α-MoCl5: theory against experiment

Density
- measured: 2.93 g/cm³ (monoclinic, 298 K)
- calculated, r2SCAN+U+rVV10: 3.02 g/cm³

Formation energy
- measured: -528.8 kJ/mol, or -0.9134 eV/atom (formation enthalpy, 298 K)
- measured: -527 kJ/mol, or -0.911 eV per atom (formation enthalpy, at 298.15 K)
- measured: -527 kJ/mol, or -0.91 eV/atom (formation enthalpy, 298 K)
- measured: -126 kcal/mol, or -0.9106 eV/atom (formation enthalpy, 298 K)
- calculated, r2SCAN+U+rVV10: -0.899 eV/atom

Volume
- measured: 25.90 Å³/atom (diffraction)
- calculated, r2SCAN+U+rVV10: 24.97 Å³/atom